{"compound": "tetragonal Ti₂Co", "space_group": "I4/mmm, No. 139", "system": "at a pressure of 2 GPa", "method": "LDA", "magnetization M [Bohr magnetons per atom]": 0.0}
{"compound": "Mn2WCo3Pt3Ni3", "space_group": "P-1", "method": "HSE06", "magnetization M [Bohr magnetons per atom]": 1.3}
{"compound": "trigonal Mo₂MnS₂Se₄", "space_group": "P3m1, No. 156", "method": "r2SCAN-L", "remark": "not the ground state", "magnetization M [Bohr magnetons per atom]": 0.3}
{"compound": "B1 chromium mononitride", "method": "r²SCAN", "magnetization M [Bohr magnetons per atom]": 1.5}
{"compound": "orthorhombic CrFePt₂Pd₂Cu₂", "space_group": "C222, No. 21", "method": "r²SCAN", "remark": "not the ground state", "magnetization M [Bohr magnetons per atom]": 0.9}
{"compound": "monoclinic VSn₂I₆", "space_group": "C2/m, No. 12", "method": "rVV10", "magnetization M [Bohr magnetons per atom]": 0.3}
{"compound": "trigonal TiReSSe₃", "space_group": "P3m1, No. 156", "method": "BEEF-vdW", "magnetization M [Bohr magnetons per atom]": 0.1}
{"compound": "cubic V₄Fe₃W", "space_group": "Im3̄m, No. 229", "method": "SCAN", "remark": "doubtful", "magnetization M [Bohr magnetons per atom]": 0.2}
{"compound": "tetragonal Fe₂Co", "space_group": "I4/mmm, No. 139", "system": "at a pressure of 12 GPa", "method": "PBEsol+SOC", "magnetization M [Bohr magnetons per atom]": 2.3}
{"compound": "BaCoCu2O4", "space_group": "P4/mmm", "method": "PBEsol", "magnetization M [Bohr magnetons per atom]": 0.2}
{"compound": "cubic nickel(II) orthosilicate", "space_group": "Fd3̄m, No. 227", "system": "(111) biaxial strain, ε = +1.5%", "method": "r2SCAN0", "magnetization M [Bohr magnetons per atom]": 0.6}
{"compound": "FeRh2Sn", "space_group": "I4/mmm", "measured": "saturation moment per atom = 0.925 μB (tetragonally distorted Heusler, 4.2 K)", "method": "GAM", "magnetization M [Bohr magnetons per atom]": 1.0}
{"compound": "Cs2KCuF6", "space_group": "Fm-3m", "system": "-1.6% biaxial strain in the (111) plane", "method": "WC", "magnetization M [Bohr magnetons per atom]": 0.2}
{"compound": "tetragonal Ti₂CoH₂", "space_group": "I4/mmm, No. 139", "method": "r²SCAN", "magnetization M [Bohr magnetons per atom]": 0.2}
{"compound": "rhombohedral Na₂MnSnBr₆", "space_group": "R3, No. 146", "method": "PBEsol", "magnetization M [Bohr magnetons per atom]": 0.5}
{"compound": "orthorhombic Mn₂Fe₃", "space_group": "Fmmm, No. 69", "system": "at a pressure of 12 GPa", "method": "mBEEF", "magnetization M [Bohr magnetons per atom]": 1.7}
{"compound": "Co2AgAl", "space_group": "P3m1", "system": "+2% uniaxial strain along [1-100], other dimensions held", "method": "HSE06", "magnetization M [Bohr magnetons per atom]": 1.0}
{"compound": "rhombohedral GdYIr₃Ga", "space_group": "R3m, No. 160", "method": "HSE06", "magnetization M [Bohr magnetons per atom]": 1.2}
{"compound": "trigonal MnNi₃Ga₂", "space_group": "P3̄m1, No. 164", "method": "HSE06", "magnetization M [Bohr magnetons per atom]": 1.0}
{"compound": "orthorhombic Ta₆Cr₂MoCo₃", "space_group": "Immm, No. 71", "method": "r2SCAN+rVV10", "magnetization M [Bohr magnetons per atom]": 0.3}
{"compound": "orthorhombic PtCo₂NiGe₂", "space_group": "Pmm2, No. 25", "method": "vdW-DF-cx", "magnetization M [Bohr magnetons per atom]": 0.2}
{"compound": "monoclinic gadolinium niobate", "space_group": "P2/c, No. 13", "method": "r2SCANh", "magnetization M [Bohr magnetons per atom]": 1.2}
{"compound": "L12 CoPt₃", "measured": "saturation moment per atom = 0.7 μB", "method": "PBEsol", "magnetization M [Bohr magnetons per atom]": 0.7}
{"compound": "monoclinic VAu₅", "space_group": "P2/m, No. 10", "system": "(001) biaxial strain, ε = -0.75%", "method": "vdW-DF2", "magnetization M [Bohr magnetons per atom]": 0.0}
{"compound": "L21 MnRu₂Sn", "method": "PBEsol", "remark": "not the ground state", "magnetization M [Bohr magnetons per atom]": 0.8}
{"compound": "tetragonal CaCuMnGe₂", "space_group": "I4̄m2, No. 119", "method": "r²SCAN", "magnetization M [Bohr magnetons per atom]": 0.8}
{"compound": "monoclinic FeAsS₄", "space_group": "C2/m, No. 12", "method": "HSE06", "remark": "not the ground state", "magnetization M [Bohr magnetons per atom]": 0.2}
{"compound": "tetragonal InMnSn", "space_group": "P4/nmm, No. 129", "method": "PBEsol", "magnetization M [Bohr magnetons per atom]": 1.0}
{"compound": "tetragonal FeCuAl", "space_group": "P4/nmm, No. 129", "method": "optB88-vdW", "magnetization M [Bohr magnetons per atom]": 0.7}
{"compound": "tetragonal NbFe₄", "space_group": "I4/mmm, No. 139", "method": "PBEsol", "magnetization M [Bohr magnetons per atom]": 1.6}
{"compound": "As2CuO4", "space_group": "P4/ncc", "measured": "As2CuO4 (P42/mbc): net moment = 0.15 μB/atom (at 1.85 K, by SQUID magnetometry, on randomly oriented crystals)", "method": "HISS", "remark": "not the ground state", "magnetization M [Bohr magnetons per atom]": 0.1}
{"compound": "tetragonal Ag₂CdVTe₄", "space_group": "I4̄2m, No. 121", "system": "uniaxial [001] strain of -1.5%", "method": "HISS", "remark": "doubtful: it relaxed to a cell whose proportions differ from the given one's by over 8%", "magnetization M [Bohr magnetons per atom]": 0.1}